First-principles data

Calculations on WNb<sub>3</sub>S<sub>7</sub>Se in P3m1, no. 156 (biaxially strained by +0.5% in the (0001) plane) with PBE+D3(BJ) yield an average volume per atom of 18.8 Å3/atom.
Calculations on Co in Fm-3m with PBE yield an average volume per atom of 10.9 Å3/atom. Experimentally, Co (Fm-3m) has a volume of 11.13 Å³/atom (291 K, diffraction).